Calculations on ZnTiBr6 (R-3, no. 148) with PBEsol yield a cell volume per atom of 25 Å³ per atom.

With PET-OMat-S (machine-learned potential), we obtain for VWO5 (I4mm, no. 107) a cell volume per atom of 18 Å³ per atom.

With WC, we obtain for rock-salt KCl (Fm-3m) a cell volume per atom of 31 Å³ per atom. In experiments on it, the volume is 31.08 Å³/atom (298 K, diffraction).

With PET-OMat-S (machine-learned potential), we obtain for antifluorite lithium telluride a cell volume per atom of 23 Å³ per atom. Experiment gives it a volume of 22.93 Å³/atom (diffraction).

With PBE, we obtain for KLiSe (P4/nmm, no. 129) (-0.8% [100] uniaxial strain) a cell volume per atom of 25 Å³ per atom. When unstrained KLiSe (P4/nmm) is measured, the volume is 24.62 Å³/atom (diffraction).

Calculations on ordered SnS0.5Se0.5 (R-3m, no. 166) ((11-20)-plane biaxial strain: -1.5%) with LAK yield a cell volume per atom of 27 Å³ per atom.

Calculations on HgMnTe2 (P-4m2, no. 115) ((001)-plane biaxial strain: -1.5%) with PBE yield a cell volume per atom of 33 Å³ per atom.

With PET-OMat-S (machine-learned potential), we obtain for beta-cristobalite silica (Fd-3m, no. 227) (pressure: 1.5 GPa) a cell volume per atom of 17 Å³ per atom. As measured, SiO2 (Fd-3m) at ambient pressure has a volume of 15.04 Å³/atom (diffraction).

With PBEsol, we obtain for Hf3AlC (Pm-3m, no. 221) a cell volume per atom of 17 Å³ per atom.

Calculations on titanium dioxide (P6_222, no. 180) (pressure: 6 GPa) with optB88-vdW yield a cell volume per atom of 18 Å³ per atom. As measured, TiO2 (P42/mnm) at ambient pressure has a volume of 10.39 Å³/atom (300 K, diffraction).

With PET-OMat-S (machine-learned potential), we obtain for EuGe2-type barium disilicide a cell volume per atom of 26 Å³ per atom. In experiments on BaSi2 (P-3m1), the volume is 25.20 Å³/atom (diffraction).

Calculations on copper(I) selenide (Pn-3m, no. 224) (pressure: 4.5 GPa) with PBEsol yield a cell volume per atom of 21 Å³ per atom. Experimentally, Cu2Se (F-43m) at ambient pressure has a volume of 16.60 Å³/atom (diffraction).

Calculations on Cd2ZnS3 (P3m1, no. 156) with Stillinger-Weber (force field) yield a cell volume per atom of 23 Å³ per atom.

Calculations on MnNiF4 (Cmmm, no. 65) with PET-OMat-S (machine-learned potential) yield a cell volume per atom of 13 Å³ per atom.

With MACE-MPA-0+D3(BJ) (machine-learned potential), we obtain for ordered Hf0.25Zr0.75O2 (P-4m2, no. 115) ((001)-plane biaxial strain: -3%) a cell volume per atom of 11 Å³ per atom.

Calculations on B2 TiRh with SCAN yield a cell volume per atom of 15 Å³ per atom. Measurements on TiRh (P4/mmm) find a volume of 14.60 Å³/atom (diffraction).